c-Hf₃N₄ / MGGAC / hole mass (harmonic mean over directions): 0.513 m_e
tetragonal Al₂HgO₄ [P-42m, #111] / DFT (PBEsol) / mean electron effective mass: 0.28 m_e
Ta4Pt3 [P6/mmm] / EAM (force field) / volume: 17.4 Å³/atom
triclinic C₂₀H₂₀F₆O₄PS₁₂ [P-1, #2], +1.5% [010] uniaxial strain / HSE06+D3(BJ) / density of states within about 0.4 eV of the Fermi level: 0.059 states/eV per atom
YRu [Pm-3m], -1.5% uniaxial strain along [111] / WC / density of states within about 0.2 eV of the Fermi level: 0.876 states/eV per atom / mean Fermi velocity: 5.473 10⁵ m/s / energy relative to the unstrained cell: 1.497 meV/atom / uniaxial stress, positive in tension: -1.879 GPa
tetragonal AlMo₄Ti₅ [P4/mmm, #123] / PET-OMAD-S (machine-learned potential) / volume: 15.5 Å³/atom
rhombohedral PtSrBr₆ [R-3, #148] / DFT (PBEsol) / volume: 29.6 Å³/atom
tetragonal Lu₂Sr₂BaO₆ [I4/mmm, #139] / r2SCAN meta-GGA / hole mass (harmonic mean over directions): 1.735 m_e
Ni2Cu2Al3 [I4mm] / r2SCAN meta-GGA / volume: 12.1 Å³/atom
C8H8O2Se2 [P-1], on the lattice of C8H8O2S2 / HSE06+D3 / mean electron effective mass: 2.08 m_e
trigonal PtCo₆Ge₄ [P3m1, #156], (0001) in-plane biaxial strain of -3% / HSE06 hybrid DFT (remark: doubtful: the cell isn't fully relaxed) / density of states within about 0.4 eV of the Fermi level: 0.311 states/eV per atom / spin polarisation near the Fermi level: -13.39 % / largest spin moment on one atom: 2.058 μB / energy relative to the unstrained cell: 63.14 meV/atom / mean in-plane stress, positive in tension: -3.535 GPa
monoclinic GaAlAg₂O₄ [P2/m, #10], at the lattice parameters of Ag₂ScAlO₄ / HSE06 hybrid DFT / computed smallest direct gap: 2.348 eV
ScGeBiTe₄, isolated sheet, +0.5% equibiaxial in-plane strain / DFT-LDA (remark: doubtful) / ionization energy: 5.97 eV
rock-salt RbF [Fm-3m, #225], +1% [001] uniaxial strain / vdW-DF-C09 / volume: 22.0 Å³/atom; vs experimental value: unstrained RbF (Fm-3m): volume = 22.43 Å³/atom (diffraction)
orthorhombic HgCdSeTe [Pmm2, #25], biaxially strained by +3% in the (010) plane, cell otherwise fixed / HSE06 hybrid DFT / computed smallest direct gap: 0.281 eV
orthorhombic PbAlPd₆ [Amm2, #38] / r2SCAN meta-GGA / density of states within about 0.4 eV of the Fermi level: 0.618 states/eV per atom
monoclinic ZrTiO₄ [C2/m, #12], -3% [001] uniaxial strain / v2-sregTM (remark: doubtful) / hole mass (harmonic mean over directions): 3.252 m_e
cubic MgNiAs [F-43m, #216] / PET-OMat-S (machine-learned potential) / bulk modulus: 90 GPa
tetragonal MnTiSe₈ [P422, #89] / DFT-LDA / computed band gap: 0.00 eV
rhombohedral Zn₃Mg₂Se₃Te₂ [R3m, #160], at 1 gigapascals / HSE06 hybrid DFT / computed band gap: 1.47 eV
trigonal PtNbHfS₆ [P3m1, #156] / rev-vdW-DF2 / reflectance at 589 nm: 43.25 % / refractive index at 589 nm: 3.966 / extinction coefficient at 589 nm: 1.814 / refractive index at 193 nm: 2.050 / extinction coefficient at 193 nm: 1.696
tetragonal Pd₄MoW [P4/mmm, #123] / SG4 / computed band gap: 0.00 eV
triclinic C₁₄H₄S₁₂ [P-1, #2] / GW (G0W0 from r²SCAN) / computed band gap: 2.72 eV
Mn4Co3Ni [I4/mmm] / r2SCAN meta-GGA / net magnetic moment: 2.14 μB/atom
Cs2CrClBr5 [I4mm], spins alternating (110) planes / r2SCAN meta-GGA / net magnetic moment: 0.00 μB/atom
trigonal In₂SeS [P-3m1, #164] / r²SCAN+D3(BJ) / lowest optical phonon at the zone centre (negative if imaginary): 19.06 cm⁻¹
tetragonal Nb₂GeAs₃ [P-4m2, #115] / DFT-LDA / density of states within about 0.2 eV of the Fermi level: 0.278 states/eV per atom
AgCuS [Cmcm] / DFT (PBEsol) (remark: doubtful: the gap is so narrow that the bands may be crossed or inverted) / computed smallest direct gap: 0.369 eV; vs experimental value: AgCuS (room-temperature orthorhombic (beta), Cmc21): band gap = 0.9 eV (optical diffuse reflectance)
orthorhombic Cu₃Pd₂Co₂ [Imm2, #44], at the lattice parameters of Co₂Pd₂Ni₃ / DFT (PBEsol) / net magnetic moment: 0.56 μB/atom
MoRuSi [P-6m2] / r2SCAN meta-GGA / elastic Debye temperature: 451.3 K
rhombohedral Zr₂WVC₄ [R-3m, #166], at the lattice parameters of VWTi₂C₄ / LDA (VWN) / computed band gap: 0.00 eV
As₂Se₃, isolated sheet, +2.4% equibiaxial in-plane strain / DFT-LDA / energy relative to the unstrained cell: 6.831 meV/atom / mean in-plane stress, positive in tension: 1.225 N/m